Calculated properties

We ran DFT (r2SCAN) on Y2CrO6 [C2/c] and found that its ∂Eg/∂p is -22.1 meV/GPa, its calculated volume deformation potential of the band gap aV is 2.78 eV, its calculated volume deformation potential of the minimum direct band gap is 2.93 eV and its hydrostatic bulk modulus is 126 GPa.

We ran r²SCAN+rVV10 on B2Bi2CaO7 [Pnma] and found that its ∂Eg/∂p is -15.2 meV/GPa, its calculated volume deformation potential of the band gap aV is 0.92 eV, its calculated volume deformation potential of the minimum direct band gap is 0.92 eV and its hydrostatic bulk modulus is 60.0 GPa.

When AlGePSr2 [P21/m] is calculated with r²SCAN+rVV10, the ∂Eg/∂p is -16.0 meV/GPa, the calculated volume deformation potential of the band gap aV is 0.61 eV, the calculated volume deformation potential of the minimum direct band gap is 1.75 eV and the hydrostatic bulk modulus is 37.9 GPa.

When Dy3CoAlS7 [P63] is calculated with DFT (r2SCAN) (remark: 4f levels left out; 4f moments left out), the ∂Eg/∂p is -49.9 meV/GPa, the calculated volume deformation potential of the band gap aV is 3.40 eV, the calculated volume deformation potential of the minimum direct band gap is 3.35 eV, the log-log slope of magnetic moment versus volume is -0.01 and the hydrostatic bulk modulus is 68.2 GPa.

We ran r²SCAN+rVV10 on C16H16Ag2F6N2O6S4 [P-1] and found that its ∂Eg/∂p is -80.2 meV/GPa, its calculated volume deformation potential of the band gap aV is 1.22 eV, its calculated volume deformation potential of the minimum direct band gap is 1.22 eV and its hydrostatic bulk modulus is 15.2 GPa.

When AsLaO3 [P21/m] is calculated with DFT (r2SCAN), the ∂Eg/∂p is -7.1 meV/GPa, the calculated volume deformation potential of the band gap aV is 0.75 eV, the calculated volume deformation potential of the minimum direct band gap is 0.73 eV and the hydrostatic bulk modulus is 106 GPa.

We ran DFT (r2SCAN) on alpha-sodium trioxovanadate(V) and found that its ∂Eg/∂p is -16.4 meV/GPa, its calculated volume deformation potential of the band gap aV is 0.55 eV, its calculated volume deformation potential of the minimum direct band gap is 0.34 eV and its hydrostatic bulk modulus is 33.2 GPa.

We ran DFT (r2SCAN) on alpha-zinc diphosphide and found that its ∂Eg/∂p is -18.1 meV/GPa, its calculated volume deformation potential of the band gap aV is 1.40 eV, its calculated volume deformation potential of the minimum direct band gap is 1.09 eV and its hydrostatic bulk modulus is 77.4 GPa. Experimentally, it has a bulk modulus of 63.6 GPa (by ultrasound, on a single crystal).

When O6Pt2Zr [P-31m] is calculated with DFT (r2SCAN), the ∂Eg/∂p is 8.9 meV/GPa, the calculated volume deformation potential of the band gap aV is -1.87 eV, the calculated volume deformation potential of the minimum direct band gap is -1.80 eV and the hydrostatic bulk modulus is 211 GPa.

When Ir3Si5 [P21/c] is calculated with DFT (r2SCAN), the ∂Eg/∂p is 15.1 meV/GPa, the calculated volume deformation potential of the band gap aV is -3.06 eV, the calculated volume deformation potential of the minimum direct band gap is -3.01 eV and the hydrostatic bulk modulus is 202 GPa.

We ran DFT (r2SCAN) on CuLaO8W2 [P-1] and found that its ∂Eg/∂p is 3.0 meV/GPa, its calculated volume deformation potential of the band gap aV is -0.25 eV, its calculated volume deformation potential of the minimum direct band gap is -0.72 eV and its hydrostatic bulk modulus is 84.8 GPa.

When Na2Cu2Si4O11·2H2O [P-1] is calculated with DFT (r2SCAN), the ∂Eg/∂p is 10.4 meV/GPa, the calculated volume deformation potential of the band gap aV is -0.69 eV, the calculated volume deformation potential of the minimum direct band gap is -0.62 eV, the log-log slope of magnetic moment versus volume is -0.01 and the hydrostatic bulk modulus is 66.1 GPa.

We ran r²SCAN+U on Bi2MnO6Zn [R3] and found that its ∂Eg/∂p is 19.9 meV/GPa, its calculated volume deformation potential of the band gap aV is -2.21 eV, its calculated volume deformation potential of the minimum direct band gap is -2.19 eV, its log-log slope of magnetic moment versus volume is 0.36 and its hydrostatic bulk modulus is 111 GPa.

We ran DFT (r2SCAN) on InS5Sr2Zr [Cmc21] and found that its ∂Eg/∂p is -1.3 meV/GPa, its calculated volume deformation potential of the band gap aV is 0.06 eV, its calculated volume deformation potential of the minimum direct band gap is 0.10 eV and its hydrostatic bulk modulus is 47.8 GPa.

When Au3Cu4O12Y [Im-3] is calculated with DFT (r2SCAN), the ∂Eg/∂p is 3.6 meV/GPa, the calculated volume deformation potential of the band gap aV is -0.72 eV, the calculated volume deformation potential of the minimum direct band gap is -1.68 eV, the log-log slope of magnetic moment versus volume is 0.23 and the hydrostatic bulk modulus is 200 GPa.

We ran r²SCAN+rVV10 on silver(I) telluride [P-3m1] and found that its ∂Eg/∂p is -25.7 meV/GPa, its calculated volume deformation potential of the band gap aV is 0.83 eV, its calculated volume deformation potential of the minimum direct band gap is 0.83 eV and its hydrostatic bulk modulus is 32.3 GPa. In experiments on Ag2Te (monoclinic beta-Ag2Te, P21/c), the bulk modulus is 66.48 GPa (powder, 300 K, high-pressure XRD).

When La4Mo2O11 [P42/n] is calculated with r²SCAN+U, the ∂Eg/∂p is -1.8 meV/GPa, the calculated volume deformation potential of the band gap aV is 0.24 eV, the calculated volume deformation potential of the minimum direct band gap is 0.31 eV and the hydrostatic bulk modulus is 133 GPa.

When MoO2Sc [C2/c] is calculated with r²SCAN+U, the ∂Eg/∂p is -10.4 meV/GPa, the calculated volume deformation potential of the band gap aV is 1.42 eV, the calculated volume deformation potential of the minimum direct band gap is 2.22 eV, the log-log slope of magnetic moment versus volume is 0.56 and the hydrostatic bulk modulus is 137 GPa.

When CuGaOS [P21/c] is calculated with DFT (r2SCAN), the ∂Eg/∂p is 115 meV/GPa, the calculated volume deformation potential of the band gap aV is -7.39 eV, the calculated volume deformation potential of the minimum direct band gap is -7.79 eV and the hydrostatic bulk modulus is 64.0 GPa.

We ran DFT (r2SCAN) on Sr3Al3Ge2SbO14 [P321] and found that its ∂Eg/∂p is 48.3 meV/GPa, its calculated volume deformation potential of the band gap aV is -5.24 eV, its calculated volume deformation potential of the minimum direct band gap is -5.25 eV and its hydrostatic bulk modulus is 108 GPa.

When monoclinic trirutile CrO6Ta2 is calculated with r²SCAN+U, the ∂Eg/∂p is -54.9 meV/GPa, the calculated volume deformation potential of the band gap aV is 9.29 eV, the calculated volume deformation potential of the minimum direct band gap is 8.10 eV, the log-log slope of magnetic moment versus volume is 0.26 and the hydrostatic bulk modulus is 169 GPa.

When BiMgMnO6 [P-1] is calculated with DFT (r2SCAN), the ∂Eg/∂p is 8.7 meV/GPa, the calculated volume deformation potential of the band gap aV is -1.03 eV, the calculated volume deformation potential of the minimum direct band gap is -1.24 eV, the log-log slope of magnetic moment versus volume is 0.17 and the hydrostatic bulk modulus is 119 GPa.

We ran DFT (r2SCAN) on CaCu(SeO3)2 [C2/c] and found that its ∂Eg/∂p is 2.5 meV/GPa, its calculated volume deformation potential of the band gap aV is -0.13 eV, its calculated volume deformation potential of the minimum direct band gap is -0.14 eV, its log-log slope of magnetic moment versus volume is -0.03 and its hydrostatic bulk modulus is 53.2 GPa.

We ran DFT (r2SCAN) on Mn2AlCr3Se8 [R-3m] and found that its ∂Eg/∂p is 7.0 meV/GPa, its calculated volume deformation potential of the band gap aV is -0.52 eV, its calculated volume deformation potential of the minimum direct band gap is -1.02 eV, its log-log slope of magnetic moment versus volume is 0.27 and its hydrostatic bulk modulus is 74.2 GPa.